Computed values

- orthorhombic Li5N3Ti (#44): r2SCAN meta-GGA cell volume per atom 9.4 Å3/atom
- orthorhombic F2Sn (#43): r2SCAN meta-GGA cell volume per atom 18.7 Å3/atom; vs measured: F2Sn (P212121): volume = 18.11 Å³/atom (diffraction)
- monoclinic S8Ti2W (#6): r2SCAN+rVV10 ΔE_f -1.07 eV per atom
- orthorhombic F7GaHf (#67): r2SCAN meta-GGA r2SCAN-calculated ε_inf 2.42
- Li4SrN2 (Pmmm): r2SCAN meta-GGA calculated energy gap 1.20 eV
- orthorhombic CaIrRh (#74), pair: Ir Rh: a learned potential lowest two-atom swap energy from a machine-learned potential 0.03 eV, energy above this structure of the most favorable alternative small-cell ordering from a machine-learned interatomic potential 0.0 meV atom⁻¹
- CaSc2 (I4/mmm): r2SCAN meta-GGA cell volume per atom 30.0 Å3/atom
- monoclinic ZnI2·H2O (#4), window: 120 400: r2SCAN meta-GGA position of the strongest Raman peak between 120 and 400 cm⁻¹ 141 cm⁻¹, Raman efficiency of the most intense line between 120 and 400 cm⁻¹ 117.9 10⁻⁹ per cm and steradian, combined scattering efficiency of all Raman peaks from 120 to 400 cm⁻¹ (longitudinal optical phonons omitted) 356.3 10⁻⁹ per cm and steradian, integrated intensity of the strongest Raman peak between 120 and 400 cm⁻¹ relative to the whole spectrum 14 %, maximum zone-center phonon frequency without the nonanalytic correction 3638 cm⁻¹
- monoclinic Ca2O8Sn3 (#12): DD-r2SCANH with spin-orbit coupling calculated energy gap 5.77 eV
- alpha-NaFeO2-type HfN2Sr (#166): HSE06 hybrid DFT calculated minimum direct band gap 1.86 eV, calculated E_g (with SOC) 1.13 eV
- hexagonal Hf10In3Sb3 (#189): r2SCAN meta-GGA magnetic moment per atom 0.00 μB/atom
- rhombohedral BaO (#160): r2SCAN, of the electrons alone, at long wavelengths real part of the refractive index 1.987, Δn 0.016; vs measured: BaO (rock-salt, Fm-3m): refractive index = 1.98 (at 589 nm)